Calculated properties

β-Si3N4 (space group P63/m), +1.2% biaxial strain in the (0001) plane by PBEsol (remark: without LO-TO splitting) → top optical phonon 1019 cm-1; vs observed: unstrained Si3N4 (P63/m): highest zone-centre phonon 1047 cm⁻¹ (Raman)
monoclinic AlGaO₈Sc₂Si (space group Cm, No. 8), +2% (010) biaxial strain, out-of-plane dimension fixed by PBEsol (remark: doubtful) → hole mass (harmonic mean over directions) 2.252 m_e
hexagonal MgAuGa intermetallic (space group P6̄2m, No. 189) by PBEsol → volume 17.2 Å³/atom; vs observed: volume 17.62 Å³/atom (296 K, diffraction)
Ga3PSb2 (space group Imm2) by PET-MAD-S 1.6 (machine-learned potential) → shear modulus (Hill average) 35.96 GPa, Young's modulus (Hill average) 88.99 GPa
orthorhombic cadmium mercury zinc sulfide CdHg₂Zn₂S₅ (space group Imm2, No. 44) by PBE (remark: without LO-TO splitting) → top optical phonon 301 cm-1
monoclinic B₂MgO₆Sr₂ (space group C2/m, No. 12) by WC (remark: doubtful) → hole mass (harmonic mean over directions) 2.442 m_e
hexagonal cesium manganese iodide (space group P6₃/mmc, No. 194), (0001) plane strained biaxially by +2% by LDA → largest spin moment on one atom 4.699 μB; vs observed: unstrained CsMnI3 (P63/mmc): ordered moment 3.7 μB (powder, for Mn, neutron diffraction)
rhombohedral IGZO (space group R3m, No. 160), (0001) plane strained biaxially by +2% by PBEsol (remark: doubtful) → hole mass (harmonic mean over directions) 1.001 m_e
BaInAlO4 (space group R3m) by PBEsol → computed smallest direct gap 2.140 eV
4Hb-tantalum disulfide by PBE+D3(BJ) → volume 18.4 Å³/atom; vs observed: TaS2 (Fmm2): volume 35.06 Å³/atom (diffraction)
Ru4Ge3Sn (space group R3), +2.4% biaxial strain in the (0001) plane, other dimensions held by PBEsol → energy relative to the unstrained cell 20.80 meV/atom, mean in-plane stress, positive in tension 9.323 GPa
rhombohedral magnesium zinc oxide Mg₃ZnO₄ (space group R3̄m, No. 166) by rigid-ion Morse (force field) → volume 9.4 Å³/atom
tetragonal Ti₂AgCu intermetallic (space group P4mm, No. 99), +1.5% (001) biaxial strain, out-of-plane dimension fixed by PBEsol → density of states at the Fermi level 0.636 states/eV per atom, mean Fermi velocity 3.599 10⁵ m/s
monoclinic F₁₀K₂OV₂ (space group P2/c, No. 13) by r2SCAN → largest spin moment on one atom 0.000 μB
PbGe (space group F-43m) by PBE → density 7.002 g/cm³, mean distance to the nearest neighbour 2.783 Å, lattice constant a 6.427 Å, mean distance from the Pb site to its 4 nearest neighbours 2.783 Å
trigonal Ge₄Si₃Sn (space group P3m1, No. 156), (0001) plane strained biaxially by +3.6% by MACE-MPA-0 (machine-learned potential) → energy relative to the unstrained cell 24.27 meV/atom, mean in-plane stress, positive in tension 4.320 GPa
Cu2GaInO4 (space group P-3m1) by r2SCAN → energy of formation -1.36 eV/atom
orthorhombic tantalum pentoxide (space group Cmmm, No. 65) by r2SCAN → computed smallest direct gap 3.277 eV; vs observed: Ta2O5 (Amm2): band gap 4.0 eV (powder, diffuse reflectance)
cubic sodium yttrium silver bromide Na₂YAgBr₆ (space group Fm3̄m, No. 225) by r2SCAN → mean electron mass 0.39 m_e
monoclinic cobalt iridium silicide CoIrSi₂ (space group P2₁, No. 4) by MACE-MPA-0 (machine-learned potential) → bulk modulus 268 GPa
InAlSb2 (space group P3m1), +1.5% uniaxial strain along [11-20] by r2SCAN → lowest optical phonon at the zone centre (negative if imaginary) 39.65 cm⁻¹
tetragonal barium strontium hafnium oxide BaSrHf₂O₆ (space group P4/mmm, No. 123), P = 2.5 GPa by PBE → volume 14.4 Å³/atom
tetragonal BaCdFP (space group P4/nmm, No. 129), (001) plane strained biaxially by +4.5% by LDA → computed band gap 0.57 eV
hexagonal LuAP (space group P6₃/mmc, No. 194), (101̄0) plane strained biaxially by -0.5% by PET-OMAD-S (machine-learned potential) → energy relative to the unstrained cell 0.675 meV/atom, mean in-plane stress, positive in tension -1.878 GPa